Computed values

Compound, Symmetry, experimental value, Method, Volume [Å³/atom]
tetragonal Sr3O(CO4), "I4/mcm, no. 140", -, r2SCAN, 13
Pd7GeP2, I4/mmm, -, r2SCAN, 15
Ra2AgO3, Immm, -, r2SCAN, 20
hexagonal LaTeF, "P-6m2, no. 187", -, r2SCAN, 24
Ca7Mg6Si14, P6/mmm, -, r2SCAN, 22
MnFeP2, P21/m, -, r2SCAN, 12
tetragonal ordered Zr0.5Ti1.5Mo, "P4/mmm, no. 123", -, r2SCAN, 17
tetragonal RbNaPa2S5, "I4/mcm, no. 140", -, r²SCAN+rVV10, 24
LaPt5Sb, R-3, -, r2SCAN, 19
orthorhombic CsNpNbO6, "Imma, no. 74", -, r2SCAN, 17
monoclinic KNaBi2Cl8, "P2/m, no. 10", -, r²SCAN+rVV10, 30
tetragonal IrPtIn2, "P4/mmm, no. 123", -, r2SCAN, 17
tetragonal V7Ru, "I4/mmm, no. 139", -, r2SCAN, 13
orthorhombic Na5CaH7, "Cmcm, no. 63", -, r2SCAN, 14
Po2Se, P63mc, -, r²SCAN+rVV10, 33
Ce5NpN6, C2/m, -, r2SCAN, 16
tetragonal Ca8As5Cl, "I-4, no. 82", -, r²SCAN+rVV10, 25
cubic Sc3BBi, "Pm-3m, no. 221", -, r2SCAN, 20
K2B12F12·4H2O, P-1, "volume = 11.16 Å³/atom (110 K, diffraction)", r2SCAN, 11
tetragonal Cu2CrSe4, "I-42m, no. 121", -, r²SCAN+rVV10, 22
monoclinic Na3Ni2FeO6, "C2/m, no. 12", -, r²SCAN+U, 10
monoclinic K6Mg2O5, "C2/m, no. 12", -, r2SCAN, 20
orthorhombic Ca2NpTaN5, "Cmc21, no. 36", -, r2SCAN, 14
trigonal CsSrLaBr6, "P-31c, no. 163", -, r²SCAN+rVV10, 43